Compound, Space group, System, Method, Remark, E_form [eV/atom], experiment
Al₂Mo₃Ti₃C₄, #164, -, DFT-PBE, doubtful: it includes the strain energy of another functional's geometry, -0.57, -
ZnNa₂O₂, #72, -, MACE-MPA-0 (machine-learned potential), -, -1.47, ZnNa2O2 (phase not stated): formation enthalpy -188 kcal/mol (298 K)
rutile hafnium oxide, #136, -, SevenNet-0+D3(BJ) (machine-learned potential), -, -3.62, "HfO2 (phase not stated): formation enthalpy -266 kcal/mol, or -3.84 eV/atom (298 K)"
Ga₂In₂PAs₃, #8, -, PBE+D3, doubtful: it includes the strain energy of another functional's geometry, -0.27, -
TiSnS2Se2, -, sheet, DFT-PBE, -, -0.72, -
NaCrV2O7, P2/c, -, PBE+U, -, -2.33, -
ZrNiP₂, #129, -, DFT-PBEsol, doubtful: it includes the strain energy of another functional's geometry, -1.06, -
Sn₃S₂Se, #164, -, DFT-PBE, -, -0.41, -
Cd₄MnS₅, #156, -, DFT-PBEsol, doubtful: it includes the strain energy of another functional's geometry, -0.57, -
stannite HgCu₂SiTe₄, #121, -, MACE-MPA-0+D3(BJ) (machine-learned potential), -, -0.05, -
CuMg₂, #180, -, PW91, doubtful: it includes the strain energy of another functional's geometry, -0.12, "CuMg2 (Fddd): formation enthalpy -28.65 kJ/mol, or -0.09898 eV/atom (calorimetry)"
ZrHfCl₈, #3, -, PBE+D3(BJ), -, -1.94, -
SnHfO₄, #65, -, DFT-PBEsol, -, -2.70, -
AgCoFe₂, #47, -, PET-OMat-S (machine-learned potential), -, 0.23, -
AlZr₆SiC₄, #187, -, DFT-PBE, doubtful: it includes the strain energy of another functional's geometry, -0.83, -
SnIn₂Li, #225, -, DFT-PBEsol, -, -0.09, -